First-principles data

According to PBE, NbTa in Cmmm has a volume per atom of 18.2 Å3/atom. At the PBE level, AuAlAsI in R3m (under biaxial strain of -0.8% in the (0001) plane) shows a volume per atom of 28.1 Å3/atom. At the PET-OMat-S (machine-learned potential) level, La2Zn17 in R-3m shows a volume per atom of 16.9 Å3/atom. Experimentally, it has a volume of 16.89 Å³/atom (diffraction). According to LAK, V2WN3 in P-62c has a volume per atom of 9.3 Å3/atom. At the PBEsol level, TiO2 in Fd-3m shows a volume per atom of 24.1 Å3/atom. Measurements on TiO2 (P42/mnm) find a volume of 10.41 Å³/atom (diffraction). At the PBE+D4 level, InGaN2 in R-3m shows a volume per atom of 11.0 Å3/atom. According to r²SCAN, CsMnI3 in P63/mmc (under biaxial strain of -2.4% in the (0001) plane) has a volume per atom of 39.6 Å3/atom. In the lab, unstrained CsMnI3 (P63/mmc) shows a volume of 40.42 Å³/atom (diffraction). According to LDA, YAl2N3 in Immm has a volume per atom of 10.4 Å3/atom. At the PBE level, La4Zr3O12 in R-3 shows a volume per atom of 14.1 Å3/atom. According to PBE+rVV10L, NiGe in Pm-3m has a volume per atom of 13.0 Å3/atom. Experiment gives NiGe (Pnma) a volume of 13.40 Å³/atom (diffraction). According to MACE-MPA-0 (machine-learned potential), MoAs in I41md has a volume per atom of 15.9 Å3/atom. At the PBEsol level, MgAg2In in Fm-3m (-3% uniaxial strain along [111]) shows a volume per atom of 18.0 Å3/atom. At the PBE level, B1 HfN shows a volume per atom of 11.8 Å3/atom. Measurements on HfN (Fm-3m) find a volume of 11.53 Å³/atom (diffraction). At the LDA level, MnPtSe2 in P-3m1 shows a volume per atom of 16.9 Å3/atom. According to r²SCAN, Mn2P in P-62m (FM state) (remark: doubtful) has a volume per atom of 12.0 Å3/atom. When Mn2P (P-62m) is measured, the volume is 12.26 Å³/atom (diffraction). At the PBE level, InGa2Bi3 in I-4m2 shows a volume per atom of 35.7 Å3/atom. At the GFN1-xTB (tight binding) level, InGa3O6 in Cm (under biaxial strain of -3% in the (010) plane) shows a volume per atom of 11.4 Å3/atom. At the PBE level, SrNaIn2 in Fm-3m (ε_[110] = -0.8%, uniaxial) shows a volume per atom of 30.5 Å3/atom. According to revPBE, Ag in Im-3m has a volume per atom of 18.4 Å3/atom. Experimentally, Ag (Fm-3m) has a volume of 16.87 Å³/atom (diffraction). At the PET-OMat-S (machine-learned potential) level, TaGeSi in I4mm (-1% uniaxial strain along [110]) shows a volume per atom of 15.5 Å3/atom. At the MACE-MPA-0 (machine-learned potential) level, FeCoB2 in P21/m shows a volume per atom of 7.8 Å3/atom. At the PBEsol level, La2CoSnO6 in P4/mmm (3 GPa) shows a volume per atom of 12.1 Å3/atom. According to MACE-MPA-0 (machine-learned potential), NdOBr in Cmme has a volume per atom of 20.8 Å3/atom. In the lab, NdOBr (P4/nmm) shows a volume of 20.49 Å³/atom (diffraction). At the PBEsol level, W2Cr in P-3m1 shows a volume per atom of 14.7 Å3/atom. According to PET-MAD-S 1.6 (machine-learned potential), ZnPbO2 in P4mm (at 3 GPa) has a volume per atom of 15.3 Å3/atom. According to PET-OMat-S (machine-learned potential), Sr2VPtO6 in P4/mmm has a volume per atom of 12.6 Å3/atom. According to MEAM (force field), Fe2CoNi in P4/mmm (2.5 GPa) (remark: doubtful: it relaxed to a cell whose proportions differ from the given one's by over 8%) has a volume per atom of 11.5 Å3/atom. According to r²SCAN, Ge3C in P-4m2 has a volume per atom of 17.0 Å3/atom. According to PBE+D3(BJ), WMoSTe2Se in Pmn21 has a volume per atom of 21.3 Å3/atom. According to PBE, Cu6SbAsS8 in Pm (+1.2% biaxial strain in the (100) plane) has a volume per atom of 19.7 Å3/atom. At the PET-MAD-S 1.6 (machine-learned potential) level, GaBPAs in P3m1 (under biaxial strain of -0.8% in the (0001) plane) shows a volume per atom of 16.6 Å3/atom. At the PET-OMat-S (machine-learned potential) level, MnGa in Pm-3m shows a volume per atom of 13.4 Å3/atom.